DFT results

Within HSE06, Pb2CdS3 [#71] is found to have a calculated smallest direct gap of 1.781 eV and a hole mass (harmonic mean over directions) of 0.292 m_e.

Within GW (G0W0 from r2SCAN), Zn3Be2S4Se [#119] ([100]–[001] shear strain: +3.6%) is found to have a calculated smallest direct gap of 4.183 eV.

Within HSE06, Ga2InAs3 [#12] (constrained to the InGa2P3 lattice) is found to have a calculated smallest direct gap of 0.927 eV.

MgCdSTe [#25] ((100) biaxial strain, ε = -0.75%) was studied in HSE06, where its calculated smallest direct gap equals 1.876 eV.

Sn2Ti2Te3SSe4 [#1] ([010]–[001] shear strain: +3.6%) was studied in HSE06, where its calculated smallest direct gap equals 1.076 eV, its energy relative to the unstrained cell equals 1.280 meV/atom and its shear stress equals 0.337 GPa.

Sb4S3SeTe2 [#160] ([11-20]–[1-100] shear strain: +3.6%) was studied in HSE06+D3(BJ), where its calculated smallest direct gap equals 0.414 eV.

ordered In0.25Al0.75Sb [#215] (at 2 gigapascals) was studied in LDA, where its calculated smallest direct gap equals 0.929 eV.

Within HSE06, calcium carbonate [#40] is found to have a calculated smallest direct gap of 7.039 eV.

Mg2SrBa3S6 [#8] was studied in HLE17, where its calculated smallest direct gap equals 3.297 eV.

Within HSEsol, SeTe2 [P1] (remark: doubtful: the cells may differ in a second way, such as a distortion that only some of them made, so their differences needn't come from the stated change) is found to have a calculated smallest direct gap of 1.132 eV.

Within LDA, Pb2Pt3Ti3Si [#156] is found to have a calculated smallest direct gap of 1.055 eV.

CsHO [#36] was studied in HSE06, where its calculated smallest direct gap equals 5.266 eV.

tungsten diselenide [#186] was studied in HISS, where its calculated smallest direct gap equals 2.043 eV. In the lab, WSe2 (2H, P63/mmc) shows a smallest direct gap of 1.78 eV (single crystal, 117 K, A exciton series limit, n = 2 to 5, thickness above 200 nm, exciton absorption series).

tin dioxide [#164] was studied in TASK, where its calculated smallest direct gap equals 3.739 eV. In the lab, SnO2 (rutile, P42/mnm) shows a band gap of 3.54 eV (298 K, direct).

NaBe4P3 [R-3m] (on the lattice of NaBe4As3) was studied in r2SCAN+rVV10, where its calculated smallest direct gap equals 2.248 eV.

Within GW (G0W0 from r2SCAN), KAu2PSe4 [I222] (at 6 GPa) is found to have a calculated smallest direct gap of 0.731 eV.

Zn3HgSe2Te2 [#156] was studied in M06-SX, where its calculated smallest direct gap equals 0.539 eV.

Al2Cu2S2TeSe [Cm] (on the lattice of Sc2Cu2S2TeSe) was studied in DD-RSH-CAM, where its calculated smallest direct gap equals 1.685 eV.

Zn3S2Se [#160] (under biaxial strain of +4.5% in the (0001) plane, other dimensions fixed) was studied in r2SCAN, where its calculated smallest direct gap equals 1.907 eV.

Within HSE06+D3(BJ), CdSbO2F [#11] (under biaxial strain of +1% in the (100) plane, other dimensions fixed) is found to have a calculated smallest direct gap of 3.216 eV, an energy relative to the unstrained cell of 1.856 meV/atom and a mean in-plane stress, positive in tension of 1.927 GPa.

Within HSE06, 2H-silver aluminate is found to have a calculated smallest direct gap of 4.135 eV.

Al2BeSiN4 [#121] was studied in LDA, where its calculated smallest direct gap equals 3.318 eV.

wurtzite gallium phosphide [#186] ((10-10) biaxial strain, ε = -0.75%) was studied in HSE06, where its calculated smallest direct gap equals 2.114 eV. As measured, GaP (P63mc) has a band gap of 2.19 eV (nanostructure, film, 10 K, photoluminescence excitation).

wolframite-type indium vanadate [#13] was studied in GW (G0W0 from r2SCAN), where its calculated smallest direct gap equals 2.998 eV.